{"formula": "CdSn", "sg": "Pm-3m, cubic", "xc": "PBEsol", "DOS within ~0.2 eV of E_F [states/eV per atom]": 0.467, "Drude ħω_p (rms average over x, y and z) [eV]": 9.868, "ρ × λ (directional average) [10⁻¹⁶ Ω m²]": 7.045}
{"formula": "C16 Zr2Ni", "sg": "I4/mcm", "case": "+2.25% uniaxial strain along [110]", "xc": "r2SCAN", "DOS within ~0.2 eV of E_F [states/eV per atom]": 0.933, "E_strain [meV per atom]": 0.674, "uniaxial stress (+ tensile, − compressive) [GPa]": 0.517}
{"formula": "ordered W0.5Mo0.5O2", "sg": "Cmmm, orthorhombic", "case": "-2.25% uniaxial strain along [001], other dimensions held", "xc": "LDA", "DOS within ~0.2 eV of E_F [states/eV per atom]": 0.259}
{"formula": "TaTiWMo", "sg": "F-43m, cubic", "xc": "AM05", "DOS within ~0.2 eV of E_F [states/eV per atom]": 1.154, "average band velocity magnitude at E_F [10⁵ m/s]": 5.278}
{"formula": "AgPdIn2Bi2", "sg": "F222, orthorhombic", "xc": "LDA", "DOS within ~0.2 eV of E_F [states/eV per atom]": 0.432}
{"formula": "rock-salt titanium(IV) carbide", "sg": "Fm-3m, cubic", "case": "+1.5% uniaxial strain along [110], other dimensions held", "xc": "r2SCAN", "DOS within ~0.2 eV of E_F [states/eV per atom]": 0.130, "E_strain [meV per atom]": 3.455, "uniaxial stress (+ tensile, − compressive) [GPa]": 7.328}
{"formula": "tantalum disilicide (TaSi2)", "sg": "P4/nmm, tetragonal", "measured": "TaSi2 (P6222): plasma energy = 3.45 eV (optical), plasma energy = 2.6 eV (Drude fit to optical constants), plasma energy = 2.7 eV (optical)", "xc": "r2SCAN", "DOS within ~0.2 eV of E_F [states/eV per atom]": 0.292, "Drude ħω_p (rms average over x, y and z) [eV]": 4.338, "intraband plasma frequency ω_p (E ∥ ab) [eV]": 4.769, "Drude plasma frequency for light polarized along c [eV]": 3.313, "ρ × λ (directional average) [10⁻¹⁶ Ω m²]": 16.35, "bulk resistivity × MFP, basal plane [10⁻¹⁶ Ω m²]": 13.71}
{"formula": "ZrTa2C", "sg": "Cmmm, orthorhombic", "xc": "optPBE-vdW", "DOS within ~0.2 eV of E_F [states/eV per atom]": 0.542, "average band velocity magnitude at E_F [10⁵ m/s]": 3.592}
{"formula": "Zr3S4Te2", "sg": "P-3m1", "xc": "LDA+SOC", "DOS within ~0.2 eV of E_F [states/eV per atom]": 0.269}
{"formula": "Ti6Cd2Cu", "sg": "Fmmm, orthorhombic", "case": "+2.25% uniaxial strain along [010]", "xc": "r2SCAN", "DOS within ~0.2 eV of E_F [states/eV per atom]": 0.773}
{"formula": "Ti4WCo5", "sg": "P4/mmm, tetragonal", "xc": "r2SCAN", "DOS within ~0.2 eV of E_F [states/eV per atom]": 0.659, "max. atomic spin moment m_s [Bohr magnetons]": 1.363}
{"formula": "Ti3Pt4", "sg": "I4/mmm, tetragonal", "case": "-1.6% uniaxial strain along [100]", "xc": "HSE06", "DOS within ~0.2 eV of E_F [states/eV per atom]": 0.505, "E_strain [meV per atom]": 1.434, "uniaxial stress (+ tensile, − compressive) [GPa]": -1.683}
{"formula": "La2Pt2Al", "sg": "Immm", "case": "on the lattice of La2Ni2Al", "xc": "PBEsol", "DOS within ~0.2 eV of E_F [states/eV per atom]": 0.638}
{"formula": "cobalt monoselenide (CoSe)", "sg": "P6_3/mmc, hexagonal", "xc": "optB88-vdW", "DOS within ~0.2 eV of E_F [states/eV per atom]": 1.002}
{"formula": "rhombohedral PrNiO3", "xc": "r2SCAN", "DOS within ~0.2 eV of E_F [states/eV per atom]": 0.958, "spin polarization near E_F [%]": 100, "max. atomic spin moment m_s [Bohr magnetons]": 1.661}
{"formula": "dinickel boride (Ni2B)", "sg": "P6_3/mmc, hexagonal", "xc": "rMS-RPBEl", "DOS within ~0.2 eV of E_F [states/eV per atom]": 0.613}
{"formula": "TiIrGa5", "sg": "P4/mmm, tetragonal", "xc": "PBEsol", "DOS within ~0.2 eV of E_F [states/eV per atom]": 0.476, "G_Hill [GPa]": 42.18, "Young's modulus (Voigt–Reuss–Hill average) [GPa]": 113.5, "elastic stiffness constant C11 [GPa]": 196.1, "elastic stiffness constant C12 [GPa]": 59.55, "elastic stiffness constant C13 [GPa]": 101.8}
{"formula": "AuAs", "sg": "I4/mmm, tetragonal", "xc": "r2SCAN", "DOS within ~0.2 eV of E_F [states/eV per atom]": 0.332, "average band velocity magnitude at E_F [10⁵ m/s]": 11.16, "Drude ħω_p (rms average over x, y and z) [eV]": 7.822, "intraband plasma frequency ω_p (E ∥ ab) [eV]": 9.405, "Drude plasma frequency for light polarized along c [eV]": 2.579, "ρ × λ (directional average) [10⁻¹⁶ Ω m²]": 10.01}
{"formula": "Ru3Pt2Ni", "sg": "P4/mmm", "case": "-0.75% biaxial strain in the (100) plane", "xc": "HSE06", "DOS within ~0.2 eV of E_F [states/eV per atom]": 0.874, "E_strain [meV per atom]": 2.519, "average of the two in-plane principal stresses (tension taken as positive) [GPa]": -3.903}
{"formula": "SrAuP", "sg": "P-6m2, hexagonal", "xc": "MS-PBEl", "DOS within ~0.2 eV of E_F [states/eV per atom]": 0.273, "average band velocity magnitude at E_F [10⁵ m/s]": 3.953}
{"formula": "ZrRuSi2", "sg": "R-3m, rhombohedral", "xc": "PBEsol", "DOS within ~0.2 eV of E_F [states/eV per atom]": 0.420, "average band velocity magnitude at E_F [10⁵ m/s]": 4.352, "G_Hill [GPa]": 77.47, "Young's modulus (Voigt–Reuss–Hill average) [GPa]": 202.8, "elastic stiffness constant C11 [GPa]": 325.5, "elastic stiffness constant C12 [GPa]": 170.6}
{"formula": "Ir2CuGa", "sg": "Fm-3m", "case": "on the lattice of Ir2CuAl", "xc": "r2SCAN", "DOS within ~0.2 eV of E_F [states/eV per atom]": 0.900, "average band velocity magnitude at E_F [10⁵ m/s]": 4.096}
{"formula": "Sc3CoAl3Si2", "sg": "P-62m, hexagonal", "xc": "optB88-vdW", "DOS within ~0.2 eV of E_F [states/eV per atom]": 0.342}
{"formula": "VMo4", "sg": "R-3m, rhombohedral", "xc": "LDA", "DOS within ~0.2 eV of E_F [states/eV per atom]": 0.549}
{"formula": "Nb2WRuC4", "sg": "P3m1, trigonal", "xc": "LDA", "DOS within ~0.2 eV of E_F [states/eV per atom]": 0.433}
{"formula": "Si4C3Ge", "sg": "P-43m, cubic", "xc": "LDA", "DOS within ~0.2 eV of E_F [states/eV per atom]": 0.146}
{"formula": "Sc6Sn2N", "sg": "Fm-3m, cubic", "xc": "LDA", "DOS within ~0.2 eV of E_F [states/eV per atom]": 1.012}
{"formula": "tantalum(IV) selenide (TaSe2)", "sg": "R-3m, rhombohedral", "case": "+1% biaxial strain in the (0001) plane", "xc": "LDA+SOC", "DOS within ~0.2 eV of E_F [states/eV per atom]": 0.614, "average band velocity magnitude at E_F [10⁵ m/s]": 4.403}
{"formula": "YRuCu", "sg": "Imma, orthorhombic", "case": "-2% biaxial strain in the (001) plane", "xc": "N12", "DOS within ~0.2 eV of E_F [states/eV per atom]": 0.580}
{"formula": "MoVB4", "sg": "Immm", "xc": "HISS", "DOS within ~0.2 eV of E_F [states/eV per atom]": 0.240}
{"formula": "Hf2GaAl3", "sg": "R-3m", "xc": "r2SCAN", "DOS within ~0.2 eV of E_F [states/eV per atom]": 0.301, "Drude ħω_p (rms average over x, y and z) [eV]": 2.228, "intraband plasma frequency ω_p (E ∥ ab) [eV]": 2.169, "Drude plasma frequency for light polarized along c [eV]": 2.341, "ρ × λ (directional average) [10⁻¹⁶ Ω m²]": 41.45, "bulk resistivity × MFP, basal plane [10⁻¹⁶ Ω m²]": 41.36}
{"formula": "ordered Pd2In0.5Ga0.5Al2", "sg": "C2/m, monoclinic", "case": "at 3 GPa", "xc": "HSE06", "DOS within ~0.2 eV of E_F [states/eV per atom]": 0.212}